Within rev-vdW-DF2, tetragonal Pb₂OTe in P4̄m2 is found to have a volume of 26.4 Å3/atom.
Within PET-OMat-S (machine-learned potential), cubic Ba₂ZrTiO₆ in Fm3̄m (+2% (001) biaxial strain) is found to have a lowest ω_opt(Γ) (< 0 if imaginary) of -173.5 cm⁻¹.
Within PET-OMat-S (machine-learned potential), a two-dimensional (2D) nanosheet of LuTe₃ is found to have a lowest ω_opt(Γ) (< 0 if imaginary) of 21.98 cm⁻¹.
Within PBEsol, a two-dimensional (2D) nanosheet of WMoS₄ is found to have an E_vac − E_CBM of 4.04 eV.
monoclinic SnGe₃Se₄ in Pm (+0.75% axial strain in the [010] direction) was studied in HSE06@PBE, where its theoretical energy gap equals 1.09 eV.
In experiments on PbTiO3 (P4mm), the volume is 12.67 Å³/atom (158 K, diffraction). rhombohedral PbTiO₃ in R3m was studied in PET-OMat-S (machine-learned potential), where its volume equals 13.0 Å3/atom.
hexagonal ZrN in P6₃/mmc was studied in SCAN (remark: doubtful), where its mean Fermi speed equals 4.701 10⁵ m/s.
Within PBEsol, a two-dimensional (2D) nanosheet of SrBiS₂F is found to have a lattice constant a of 3.993 Å, a ⟨dNN⟩ of 2.544 Å and a thickness d from the bottommost to the topmost atom of 10.88 Å.
rhombohedral Zr₂PtNiSn₂ in R3m (uniaxial strain ∥ [11̄00]: +3%, transverse dimensions constant) was studied in r2SCAN, where its direction-averaged hole mass mh (harmonic mean) equals 0.505 m0.
Within MACE-MPA-0 (machine-learned potential), CeAg2P2 in P4/nmm is found to have a volume of 20.3 Å3/atom.
Within MACE-MPA-0 (machine-learned potential), orthorhombic ScInN₂ in Pmm2 is found to have a heat of formation of -0.82 eV atom⁻¹.
Within PBE, hexagonal TiSiO₄ in P6̄m2 is found to have a lattice constant a of 5.629 Å, a unit-cell edge length c of 9.142 Å, a density of 1.853 g cm⁻³, a ⟨dNN⟩ of 1.674 Å, a minimum distance from O to its nearest neighbors of 1.619 Å and a largest O–ligand distance in the first coordination shell of 1.816 Å.